Calculations on NbPt in Pm-3m with HSEsol yield a V/N of 16 Å³/atom. Calculations on PbHgSTe in I-4m2 with DFT-PBEsol yield a V/N of 27 Å³/atom. With DFT-r2SCAN, we obtain for Sr2LaTaO6 in R-3 a VRH shear modulus G of 47.12 GPa, an E_VRH of 126.2 GPa, a stiffness matrix element C11 of 233.0 GPa, a stiffness matrix element C12 of 114.2 GPa and a stiffness matrix element C13 of 76.41 GPa. Calculations on Co3Pd2Ni3 in P3m1 with DFT-HSE06 yield a mean density of states in a window of roughly ±0.2 eV centred on E_F of 0.403 states/eV per atom, a spin polarization near E_F of -43.91 % and a largest atomic spin magnetic moment of 2.156 μB. Calculations on KH2PO3S in Cm with DFT-PBEsol yield a static dielectric constant ε_0 of 7. With evGW0@r²SCAN, we obtain for Bi3NbO7 in C2221 (+2.4% biaxial strain in the (010) plane) a computed bandgap energy of 3.0 eV. Measurements on UO3 (orthorhombic) find a formation enthalpy of -1223.8 kJ/mol (298 K). With DFT-r2SCAN, we obtain for eta-UO3 an E_form of -3.2 eV per atom. Calculations on Hg3SnSe2Br6 in C2/m with CAM-B3LYP yield a computed bandgap energy of 4.9 eV. With DFT-HSE06, we obtain for CdAs2 in I4122 (+1% biaxial strain in the (110) plane) a V/N of 26 Å³/atom. When BiF3 (cubic, Fm-3m) at ambient pressure is measured, the refractive index is 1.74 (at 589 nm). Calculations on BiF3 in P63/mmc (at 2.5 GPa) with r²SCANh yield an E_onset (α = 10 μm⁻¹) of 6.763 eV, a 589 nm reflectivity of 9.198 %, an index of refraction at 589 nm of 1.871, an extinction coefficient at 589 nm of 0.000, an index of refraction at 193 nm of 2.545 and an extinction coefficient at 193 nm of 0.000. Experiment gives Cs2SnCl6 (Fm-3m) an optical gap of 4.39 eV (powder, UV-vis absorption edge). Calculations on vacancy-ordered double perovskite Cs2SnCl6 with DFT-PBEsol yield a computed bandgap energy of 2.6 eV. Experimentally, Al4CO4 (Cmc21) has a = 5.76, b = 8.537, c = 9.121 Å (diffraction, on the paper's own axes). With DFT-HSE06, we obtain for Al4CO4 in Cmc21 a lattice parameter a of 5.733 Å, a b-axis lattice constant of 8.551 Å, a c lattice constant of 9.095 Å, a density ρ of 2.740 g cm⁻³, an average distance from each atom to its closest neighbor of 1.799 Å and a minimum first-shell distance around Al of 1.749 Å. With DFT-r2SCAN, we obtain for HfAuNi4 in F-43m (remark: doubtful: it includes the strain energy of another functional's geometry) an E_form of -0.4 eV per atom. With DFT-HSE06, we obtain for Pd3Al in Pm-3m (on the lattice of Pd3Sn) a mean density of states in a window of roughly ±0.2 eV centred on E_F of 0.520 states/eV per atom and an average v_F of 5.232 10⁵ m/s. When unstrained AlAs (F-43m) is measured, the volume is 22.67 Å³/atom (diffraction). With DFT-PBEsol, we obtain for NiAs-type AlAs in P63/mmc (+2% biaxial strain in the (0001) plane) a V/N of 19 Å³/atom. With EAM (force field), we obtain for TaCoAg in Cmcm (+1.6% uniaxial strain along [010]) a V/N of 16 Å³/atom.